Simulation summary

Tl5InS3 (P3) was studied in HSE06, where its theoretical band gap equals 0.09 eV.
CdGeN2 (#122) was studied in an optimally tuned hybrid with spin-orbit coupling, where its theoretical band gap equals 2.08 eV.
Within r2SCANh, Li5SbSe4 (Immm) is found to have a theoretical band gap of 1.64 eV.
Bi2GeTe4 (#166) was studied in HSE06, where its theoretical band gap equals 1.00 eV. When it is measured, the band gap is 0.18 eV.
Within r2SCAN, TiSiO4 (F-43m) is found to have a theoretical band gap of 4.58 eV.
Within r2SCAN, CeMgOsSi (#129) is found to have a theoretical band gap of 0.00 eV.
Within HSE06, KAg3Se2 (#12) is found to have a theoretical band gap of 0.76 eV. In experiments on it, the optical gap is 1.0 eV (roughly, an indirect gap, at an unstated temperature, by UV–vis spectroscopy).
LuPd2Al (#62) was studied in r2SCAN, where its theoretical band gap equals 0.00 eV.
YBS3 (#4) was studied in r2SCANh, where its theoretical band gap equals 2.66 eV.
Within HSE06, SmErCl6 (#147) (remark: 4f levels left out) is found to have a theoretical band gap of 5.33 eV.
Co2TaTe2 (#62) was studied in r2SCAN+rVV10, where its theoretical band gap equals 0.00 eV.
CsRb3Te2 (#11) was studied in HSE06, where its theoretical band gap equals 2.58 eV.